Task: estimate the PBEsol result for ε-ZrH2 in I4/mmm.
Answer: volume 8.9 Å³ per atom
As measured, ZrH2 (I4/mmm) has a volume of 9.09 Å³/atom (diffraction).

Task: estimate the PBEsol result for fluorite-type CoSi2 in Fm-3m (at 20 GPa).
Answer: volume 11.5 Å³ per atom
In the lab, CoSi2 (Fm-3m) at ambient pressure shows a volume of 12.87 Å³/atom (diffraction).